{"formula": "B1 scandium monosulfide", "case": "Ni_Sc center, 1 of 16 replaced", "xc": "r2SCAN", "unit cell dimension a [Å]": 5.224, "average of the 6 shortest interatomic distances from the doping site [Å]": 2.433, "change in average atomic volume [%]": 0.371}
{"formula": "tetragonal MgCd₅Te₆", "sg": "P4̄m2", "case": "P_Te center (site 1 of 3), 1 of 12 replaced", "xc": "r2SCAN", "unit cell dimension a [Å]": 4.594, "c lattice constant [Å]": 19.35, "average of the 4 shortest interatomic distances from the doping site [Å]": 2.521, "change in average atomic volume [%]": -2.750}
{"formula": "tetragonal In₆GaN₇", "sg": "I4̄m2", "case": "Al_In center (site 3 of 3), 8.33% Al substitution", "xc": "r2SCAN", "unit cell dimension a [Å]": 3.445, "c lattice constant [Å]": 34.25, "average of the 4 shortest interatomic distances from the doping site [Å]": 1.913, "change in average atomic volume [%]": -2.869}
{"formula": "monoclinic In₄Al₃Sb₇", "sg": "Cm", "xc": "r2SCAN", "unit cell dimension a [Å]": 19.69, "lattice parameter b [Å]": 4.518, "c lattice constant [Å]": 11.05}
{"formula": "TaCo2Cu", "sg": "P4/mmm", "xc": "r2SCAN", "unit cell dimension a [Å]": 3.799, "c lattice constant [Å]": 3.339}
{"formula": "monoclinic Pb₂Sn₄S₃Se₃", "sg": "P2/m", "case": "In_Sn center (site 1 of 2), 1 of 8 replaced", "xc": "PBEsol", "unit cell dimension a [Å]": 7.220, "lattice parameter b [Å]": 4.137, "c lattice constant [Å]": 10.20, "average of the 6 shortest interatomic distances from the doping site [Å]": 2.908, "change in average atomic volume [%]": -0.708}
{"formula": "CaGa4O7", "sg": "C2/c", "case": "P substituting for Ga (site 2 of 2), 1 in 8", "xc": "HSE06", "unit cell dimension a [Å]": 13.90, "lattice parameter b [Å]": 9.135, "c lattice constant [Å]": 5.471, "average of the 4 shortest interatomic distances from the doping site [Å]": 1.840, "change in average atomic volume [%]": 0.425}
{"formula": "tetragonal Tl₂MnSnTe₄", "sg": "I4̄2m", "expt.": "a = 8.45 Å", "xc": "r2SCAN", "remark": "not the ground state", "unit cell dimension a [Å]": 8.660, "c lattice constant [Å]": 7.127}
{"formula": "triclinic LiC₂HO₂", "sg": "P1̄", "case": "Ge_C center (next to 1 H), 1 of 12 replaced", "xc": "PBEsol", "unit cell dimension a [Å]": 3.317, "lattice parameter b [Å]": 4.939, "c lattice constant [Å]": 7.724, "avg. dopant–NN distance [Å]": 1.523, "change in average atomic volume [%]": 4.642}
{"formula": "rock-salt cadmium sulfide", "sg": "Fm3̄m", "case": "Sc_Cd center, 1 of 16 replaced", "xc": "PBEsol", "unit cell dimension a [Å]": 5.399, "average of the 6 shortest interatomic distances from the doping site [Å]": 2.617, "change in average atomic volume [%]": 0.138}
{"formula": "monoclinic Ga₃Al₄N₇", "sg": "C2/m", "xc": "r2SCAN", "unit cell dimension a [Å]": 9.220, "lattice parameter b [Å]": 4.116, "c lattice constant [Å]": 6.515}
{"formula": "Na4RuH6", "sg": "R-3c", "case": "Fe substituting for Ru, 1 in 4", "xc": "r2SCAN", "unit cell dimension a [Å]": 8.997, "c lattice constant [Å]": 11.20, "average of the 6 shortest interatomic distances from the doping site [Å]": 1.651, "change in average atomic volume [%]": -1.616}
{"formula": "HfZr7N8", "sg": "P-6m2", "case": "C substituting for N (site 2 of 4), 12.5% C", "xc": "r2SCAN", "unit cell dimension a [Å]": 3.192, "c lattice constant [Å]": 21.99, "average of the 6 shortest interatomic distances from the doping site [Å]": 2.287, "change in average atomic volume [%]": 1.085}
{"formula": "rhombohedral RbPt₂Se₃", "sg": "R3̄m", "xc": "r2SCAN", "unit cell dimension a [Å]": 7.431, "c lattice constant [Å]": 20.43}
{"formula": "triclinic In₂Al₃PAs₄", "sg": "P1", "xc": "PBEsol", "unit cell dimension a [Å]": 4.089, "lattice parameter b [Å]": 5.784, "c lattice constant [Å]": 10.83}
{"formula": "monoclinic Ga₂PAs", "sg": "Pm", "case": "Se_P center (site 1 of 4), 1 of 8 replaced", "xc": "r2SCAN", "unit cell dimension a [Å]": 6.842, "lattice parameter b [Å]": 3.976, "c lattice constant [Å]": 13.08, "average of the 4 shortest interatomic distances from the doping site [Å]": 2.547, "change in average atomic volume [%]": 2.096}